Calculated properties

crystal  symmetry  system  theory  remark  result  experiment
AgCrS2  P-3m1  using the NaCrS2 cell parameters  HSEsol  -  maximum local spin moment 3.109 Bohr magnetons  AgCrS2 (R3m): ordered moment = 2.66 μB (for Cr, at 1.5 K, by neutron diffraction, on a powder)
InGaSb2  P3m1  +2% [1-100] uniaxial strain  DFT (PBE)  -  E(ε) − E(0) 2.423 meV atom⁻¹; tension-positive uniaxial stress 1.176 GPa  -
GaB3N2As2  Cm  -  PBE+D3(BJ)  -  average distance from the As site to the atoms in its nearest-neighbour shell 2.154 angstrom  -
Si7C3  Imm2  under 4 GPa  DFT (PBEsol)  -  density of states within about 0.2 eV of the Fermi energy 0.215 states/eV per atom  -
W2Mo2S3Te5  Pm  -1.5% [100] uniaxial strain  PBE+D3(BJ)  -  E(ε) − E(0) 2.570 meV atom⁻¹; tension-positive uniaxial stress -2.415 GPa  -
TiNb5  P2/m  -  AM05  -  calculated energy gap 0.00 eV  -
GeSb2Se4  I-4m2  -  DFT-LDA  doubtful: it includes the strain energy of another functional's geometry  formation energy per atom -0.16 eV/atom  -
Ge3As4  I-43d  (001) plane strained biaxially by +1.6%, remaining dimensions unchanged  HSEsol  -  calculated energy gap 0.28 eV  -
MoTi3Nb2N6  P4/mmm  -  DFT (PBEsol)  -  V/N 9.8 Å3/atom  -
GaSb  -  -  DFT (PBEsol)  -  V/N 28.5 Å3/atom  -
SnGeO2  P4/nmm  +2% [110] uniaxial strain  rev-vdW-DF2  -  cell parameter a 3.768 angstrom; length of lattice vector c 9.170 angstrom; mass density 5.699 g/cm3; average nearest-neighbor distance ⟨dNN⟩ 2.175 angstrom; minimum first-shell distance around Sn 2.228 angstrom; distance from Sn to its farthest first-shell neighbor 2.228 angstrom  -
K3Mo2O7Cl  P63/mmc  -  TPSS  doubtful: it includes the strain energy of another functional's geometry  formation energy per atom -2.01 eV/atom  -
HfNiSi2  Pmma  at 3 GPa  DFT (PBE)  -  V/N 14.9 Å3/atom  -
Li6SiMoO8  Pm  +1.5% equibiaxial strain in (001)  DFT (PBE)  -  distance from Si to its farthest first-shell neighbor 1.671 angstrom; strain perpendicular to the (001) plane -0.930 %  -
LuPtSn  P-62m  +2% biaxial strain in the (0001) plane  DFT (PBE)  -  density of states within about 0.2 eV of the Fermi energy 0.350 states/eV per atom; E(ε) − E(0) 5.067 meV atom⁻¹; ⟨σ∥⟩ (tension positive) 1.815 GPa  -
GaBAl2N4  P3m1  -  DFT-LDA  doubtful: it includes the strain energy of another functional's geometry  formation energy per atom -1.23 eV/atom  -
ZrTi6PtSi8  Pm  under 2.5 GPa  DFT (PBEsol)  -  V/N 14.6 Å3/atom  -
Li2PbGeSe4  I-4  -  r2SCAN meta-GGA  doubtful: it includes the strain energy of another functional's geometry  formation energy per atom -0.76 eV/atom  -
Bi2S3  Pnma  +2% uniaxial deformation along [010], cell otherwise fixed  PBE+D3(BJ)  -  E(ε) − E(0) 2.373 meV atom⁻¹; tension-positive uniaxial stress 1.728 GPa  -
WMoO6  P4/nmm  ordered P4/nmm structure with 100% unlike-atom pairs  r2SCAN meta-GGA  -  formation energy per atom -2.17 eV/atom  -
MoAg  Cmmm  -2.4% equibiaxial strain in (010)  DFT (PBEsol)  -  density of states within about 0.2 eV of the Fermi energy 0.710 states/eV per atom; ⟨vF⟩ 5.712 10⁵ m/s; E(ε) − E(0) 9.878 meV atom⁻¹; ⟨σ∥⟩ (tension positive) -4.369 GPa  -
GeSiO4  P-6m2  on the lattice of HfSiO4  DFT (PBE)  -  me* 0.37 m0  -
ScBN2  P-62m  -  DFT-LDA  -  V/N 10.1 Å3/atom  -
NbWMo2S8  P-6m2  -  GFN1-xTB (tight binding)  doubtful: it relaxed to a cell whose proportions differ from the given one's by over 8%  bulk elastic modulus 56 GPa  -
Ge5Si2C  P3m1  -1.5% [11-20] uniaxial strain  MACE-MPA-0 (machine-learned potential)  -  V/N 19.7 Å3/atom  -
epsilon-TiH2  I4/mmm  +1.6% equibiaxial strain in (001)  DFT (PBEsol)  -  lowest optical phonon frequency at Γ (imaginary shown as negative) 1117 cm⁻¹  -
La2CNIBr  -  atomically thin sheet  DFT (PBE)  -  density of states within about 0.2 eV of the Fermi energy 0.227 states/eV per atom  -
Sc2Te2Se  I-4m2  -  SevenNet-0 (machine-learned potential)  -  formation energy per atom -1.16 eV/atom  -
WMoSSe3  P3m1  -0.75% equibiaxial strain in (0001)  GFN1-xTB (tight binding)  -  V/N 18.5 Å3/atom  -
ZrRuPtSi2  I-4m2  -  DFT (PBE)  -  formation energy per atom -0.86 eV/atom  -
MnSe2  Fd-3m  -  HSE06 hybrid DFT  -  magnetic moment 1.00 Bohr magnetons per atom  MnSe2 (P-3m1): saturation moment per atom = 1.3 μB (monolayer, film, approximate, MBE-grown on GaSe-seeded GaAs)
Co3NiSi8  Pm-3m  +1% uniaxial strain along [110]  DFT (PBEsol)  -  V/N 12.6 Å3/atom  -